Calculated properties

[DFT (PBE)] SiYb [Cmcm], +2% biaxial strain in the (100) plane: mean atomic volume = 23.9 Å³/atom
[PBE0@PBE] HfS₁₂Sn₄Zr, 2D slab, +4% uniaxial strain along a shortest lattice vector: calculated minimum vertical band gap = 2.860 eV
[MS2] GeN₂OSi [P1], P1 order with 52% unlike pairs (remark: doubtful: it includes the strain energy of another functional's geometry): ΔE relative to the Cm configuration = -3.277 meV atom⁻¹
[PBE0+D3(BJ)-ATM] Mg₄O₈SiSn [F4̄3m]: calculated minimum vertical band gap = 5.785 eV
[HSE06@PBE] SnSi4Ge5 [I-4], -0.8% uniaxial strain along [001]: calculated minimum vertical band gap = 1.851 eV
[rev-vdW-DF2] HfMoPb₂S₄ [P6̄m2], +3% uniaxial strain along [1-100]: mean atomic volume = 22.8 Å³/atom
[DFT (PBEsol)] GeO₈SiSn₂ [Immm]: mean atomic volume = 10.4 Å³/atom
[PBE+U] CrF₅Li [P2₁/c]: a = 7.504 angstrom, lattice parameter b = 7.654 angstrom, cell parameter along the c axis = 7.848 angstrom, β angle of the conventional unit cell = 118.7 degrees
[PET-MAD-S 1.6 (machine-learned potential)] Ga₆InN₈Sc [P4̄2m]: mean atomic volume = 12.2 Å³/atom
[DFT (PBE)] HfVS4, sheet, -1.6% uniaxial strain in its plane, at right angles to a shortest lattice vector: in-plane lateral strain = 0.300 %
[PW91] CuO₂Tl [R3̄m], on the lattice of NaTlO2: density of states N(E) averaged over approximately EF ± 0.2 eV = 0.630 states/eV per atom, mean magnitude of the group velocity on the Fermi surface = 2.210 10⁵ m/s
[DFT (PBEsol)] CoFeNiPt [Pmmm]: heat of formation = -0.14 eV/atom
[SevenNet-0 (machine-learned potential)] MgSO4 [Cmcm]: heat of formation = -1.97 eV/atom [expt.: formation enthalpy = -1284.9 kJ/mol (298 K)]
[DFT (PBE)] Al₂Ga₂InSb₅ [Imm2]: a = 4.460 angstrom, lattice parameter b = 22.27 angstrom, cell parameter along the c axis = 6.304 angstrom, crystallographic density Dx = 4.864 g/cm3, mean nearest-neighbour (NN) spacing = 2.708 angstrom
[optB88-vdW] Co₄Ge₃Zn [R3] (remark: doubtful: it includes the strain energy of another functional's geometry): heat of formation = -0.12 eV/atom
[DFT (PBE)] NaBi [P4/mmm]: second-order elastic constant C33 = 47.60 GPa, second-order elastic constant C44 = 10.73 GPa, Poisson's ratio from the Hill-averaged bulk and shear moduli = 0.279, polycrystalline longitudinal elastic wave velocity vl = 2.724 km s⁻¹, speed of sound (shear waves, polycrystal) = 1.508 km s⁻¹, ΘD (elastic) = 162.6 K [expt.: Debye temperature = 140 K (tetragonal, calorimetric, low-temperature heat capacity)]